formula	space group	system	functional	remark	result	experimental value
Ga2PAs	Cm	+1% biaxial strain in the (010) plane	PBEsol	doubtful	static permittivity 14.4	-
tetragonal InGa2	No. 139	ε = +3% along [100], all other strain components zero	HSE06	doubtful: the k-mesh, or the interpolation on it, may be too coarse	density of states within about 0.2 eV of the Fermi level 0.322 states/eV per atom; mean Fermi velocity 12.88 10⁵ m/s	-
tetragonal CoCuAuNi2	No. 99	(001) biaxial strain, ε = -0.8%	PBEsol	-	density of states within about 0.2 eV of the Fermi level 0.995 states/eV per atom; spin polarisation near the Fermi level -55.42 %; largest spin moment on one atom 1.783 μB; energy relative to the unstrained cell 0.741 meV/atom; mean in-plane stress, positive in tension -1.154 GPa	-
orthorhombic Ta4IrCu3	No. 47	ε = +2.25% along [010], all other strain components zero	r2SCAN	-	mean distance to the nearest neighbour 2.750 Å; shortest distance from Ir to its first shell of neighbours 2.767 Å; longest distance from Ir to its first shell of neighbours 2.824 Å	-
monoclinic Sr2SiCN4	No. 12	(001) biaxial strain, ε = -2.4%	PBEsol	-	lattice constant a 11.04 Å; lattice constant b 3.891 Å; lattice constant c 6.832 Å; density 3.158 g/cm³; mean distance to the nearest neighbour 1.702 Å; shortest distance from C to its first shell of neighbours 1.240 Å	-
cubic CH4	No. 217	-	HSE06+D3	without LO-TO splitting	top optical phonon 3165 cm-1	-
rhombohedral Mn3CdO4	No. 166	-	LDA+U	-	largest spin moment on one atom 3.986 μB	-
tetragonal NbAl8	No. 139	-	optPBE-vdW	-	lowest optical phonon at the zone centre (negative if imaginary) 87.04 cm⁻¹	-
orthorhombic CoAlNO	No. 26	-	MACE-MPA-0 (machine-learned potential)	not the ground state	bulk modulus 122 GPa	-
cubic SrCaFeGeO6	No. 216	-	CHGNet 0.3.0 (machine-learned potential)	-	bulk modulus 146 GPa	-
SnGeO4	Cmmm	-	rigid-ion Morse (force field)	-	shear modulus (Hill average) 136.7 GPa; Young's modulus (Hill average) 346.2 GPa; Poisson's ratio (Hill average) 0.267; longitudinal speed of sound in a polycrystal 8.040 km/s; transverse speed of sound in a polycrystal 4.535 km/s; elastic Debye temperature 683.0 K	-
Sr3MnBi2O9	P-3m1	-	PBEsol	-	net moment 0.21 μB/atom	-
LaFeSi3	I4mm	-1.5% uniaxial strain along [110]	optB88-vdW	-	density of states within about 0.2 eV of the Fermi level 0.461 states/eV per atom	-
tetragonal Rb2CaBr2I2	No. 139	fixed Rb2CaCl2I2 cell	r2SCAN	-	bulk modulus 24 GPa	-
trigonal HfSnSe4	No. 164	-	r²SCAN+D3(BJ)	-	volume 25.7 Å³/atom	-
trigonal SnSiTe3	No. 162	(0001) biaxial strain, ε = -1.5%	HSE06	-	density of states within about 0.2 eV of the Fermi level 0.302 states/eV per atom	-
Cr3IrN	Pm-3m	-	HSE12s	-	calculated band gap 0.00 eV	-
rhombohedral CsHgAs3O6	No. 146	-	r2SCAN	doubtful: two programs disagree under PBEsol	mean electron mass 1.02 m_e	-
monoclinic C4H7BrClNS2	No. 9	under an applied pressure of 1 GPa	HSE06+D3	-	calculated smallest direct gap 3.600 eV	-
TaRuFeTl	F-43m	-	PBEsol	without LO-TO splitting	top optical phonon 227 cm-1	-
orthorhombic NiPtCu3	No. 44	-	EAM (force field)	-	volume 11.8 Å³/atom	-
tetragonal BeCd4Se5	No. 82	-	r2SCAN	-	hole mass (harmonic mean over directions) 0.291 m_e	-
Co2Ga2Sn	P-3m1	-	HSE06	-	calculated band gap 0.00 eV	-
monoclinic Ba2BiTaO6	No. 12	ε = +1.5% along [001], all other strain components zero	r2SCAN	-	calculated smallest direct gap 2.825 eV	Ba2BiTaO6 (R-3): band gap 3.2 eV (film, 40 nm, optical absorption)
orthorhombic CdZn2STe2	No. 21	(001) biaxial strain, ε = -1%	HSE06	-	longest distance from Zn to its first shell of neighbours 2.669 Å; strain normal to the (001) plane 0.857 %	-
rhombohedral TlAgMnSnCl6	No. 146	-	r2SCAN	-	net moment 0.50 μB/atom	-
rhombohedral InAl3BN5	No. 160	-	r2SCAN	-	volume 10.5 Å³/atom	-
cubic RuIr3	No. 221	fixed ZrIr3 cell	HSE06	-	calculated band gap 0.00 eV	-
rhombohedral Cd7STe6	No. 160	(0001) biaxial strain, ε = +1%	HSE06	-	calculated smallest direct gap 1.234 eV; energy relative to the unstrained cell 1.303 meV/atom; mean in-plane stress, positive in tension 0.732 GPa	-
CrAs	I41md	on the lattice of VAs	PBEsol+DMFT	-	largest lasting moment of a d shell in the paramagnet 1.392 μB; largest instantaneous moment of a d shell 2.428 μB; mass enhancement of the quasiparticles 2.736	-
ZnRhH6	R-3	-	PBEsol	-	volume 7.1 Å³/atom	-
matlockite-type GdOCl	-	ε_[001] = -3%, uniaxial	HSE06	-	net moment 2.33 μB/atom	-